Simulation summary

DFT-r2SCAN gives Ge2CSn3Si2 in Cm an average distance d_avg from Ge to the 4 nearest atoms of 2.549 Å and an average distance d_avg from C to the 4 nearest atoms of 2.174 Å. r2SCAN-L gives the (10-11) surface of Na2ThP2 in P-3m1 (10.1 Å film) (remark: doubtful: it includes the strain energy of another functional's geometry) a surface energy of 0.55 J/m2. OFR2 gives Ru2Sn3Pb in Fmm2 a density of states within about 0.4 eV of the Fermi energy of 0.700 states/eV per atom and an energy relative to the composition-weighted average of RuSn2 and RuPb2 in their I4/mcm forms of 13.25 meV/atom. DFT-r2SCAN gives MgZn2-type ScRe2 an atomic volume of 17.1 Å3/atom. Measurements on it find a volume of 17.23 Å³/atom (diffraction). DFT-PBEsol predicts that YSc2Hf3N6 in C2/m (remark: without LO-TO splitting) has an ω_max(Γ) of 600 1/cm. DFT-PBEsol predicts that Cu replacing Co (CuCo) in Ir7Co in Fm-3m (1/4 substitution) (remark: doubtful) has a total magnetic moment per cell of 8.553 μ_B. r2SCAN+SOC predicts that B4NP2As in Cm has a density of states within about 0.4 eV of the Fermi energy of 0.045 states/eV per atom. r2SCAN+SOC predicts that PdAu2In in P4/mmm has a density of states within about 0.4 eV of the Fermi energy of 0.384 states/eV per atom.